SiP (space group C2/m)
functional: r²SCAN+rVV10
energy above the ground-state hull: 0.0 meV per atom
cohesion energy: 4.35 eV atom⁻¹
mass density: 2.37 g/cm3
lab value: SiP (Cmc21): density 2.4 g/cm³ (powder)

BaCuSe₃Y (space group No. 63), K replacing Ba
functional: DFT-HSE06
E(-1/0) - E_VBM: 0.04 eV
E_CBM - E(-1/0): 1.74 eV

ordered Zr₀.₅Ti₀.₅N (space group No. 123), dilute B replacing N
functional: DFT-r2SCAN
solution enthalpy at the solid solubility limit: 0.43 eV
volume change of the host lattice: 3.7 Å³ per solute atom

AsLa₃O₃(001) surface (space group No. 12), outermost layer O, subsurface La, from the bulk band edges
functional: DFT-r2SCAN
ionisation energy: 2.52 eV

As₂IrRhTi₂ (space group No. 6), C replacing As, 1b lattice site, (x, y, z) = (0.12, 0.5, 0.88), growth limit where this defect forms most easily
functional: r²SCAN with HSE06 band edges
remark: further charges may be stable
formation energy (EF = Eg/2): 4.23 eV

As₂GeK₂ (space group No. 72), As-site vacancy, defect formation energy minimized over growth conditions
functional: r²SCAN+rVV10 with HSE06 band edges
charge-state +3 formation energy (EF at the VB maximum): 1.34 eV
charge-state +2 formation energy (EF at the VB maximum): 0.78 eV
charge-state +1 formation energy (EF at the VB maximum): 0.62 eV
charge-state 0 formation energy (EF at the VB maximum): 1.12 eV
charge-state -1 formation energy (EF at the VB maximum): 1.98 eV

perovskite CrO₃Yb(100) surface, outermost layer 2 O, subsurface Yb, from the bulk band edges
functional: DFT-r2SCAN
electron affinity χ: 4.82 eV

9M-BaIrO₃
functional: DFT-r2SCAN
cell volume per atom: 14.0 Å³ per atom
lab value: BaIrO3 (Pm-3m): volume 13.79 Å³/atom (diffraction)

SSe₂Zn₃(010) surface (space group No. 9), outermost layer Zn₂SeS, subsurface Zn₂SeS, from the bulk band edges
functional: DFT-r2SCAN
ionisation energy: 6.02 eV

zinc-blende GaN(110) surface, outermost layer GaN, subsurface GaN
functional: DFT-r2SCAN
change in distance of the outermost Ga atoms from the slab midplane on relaxation: -0.20 Å
change in distance of the outermost N atoms from the slab midplane on relaxation: 0.02 Å

stannite-type CuInSe₄Zn₂, Li replacing Zn, defect formation energy minimized over growth conditions
functional: r²SCAN with HSE06 band edges
charge-state 0 formation energy (EF at the VB maximum): 0.85 eV
charge-state -1 formation energy (EF at the VB maximum): 0.91 eV

F₃IO(011) surface (space group No. 19), outermost layer F, subsurface F and F, from the bulk band edges
functional: DFT-HSE06
electron affinity χ: 4.20 eV

TiSnTe4 (space group P2/m)
functional: r²SCAN+rVV10
computed bandgap energy: 0.00 eV

Cd₀.₉₃₈Cr₀.₀₆₂Se (space group No. 186), chemically disordered alloy
functional: DFT-HSE06
computed bandgap energy: 1.29 eV

Al₂GaN₃(101) surface (space group No. 8), outermost layer Ga₂AlN₃, subsurface Al₃N₃, from the bulk band edges
functional: DFT-r2SCAN
ionisation energy: 6.15 eV

Nb₃O₂₄Sc₁₁ (space group No. 1), H at an interstitial site, defect formation energy minimized over growth conditions
functional: r²SCAN with HSE06 band edges
charge-state +1 formation energy (EF at the VB maximum): -1.94 eV
charge-state -1 formation energy (EF at the VB maximum): 5.03 eV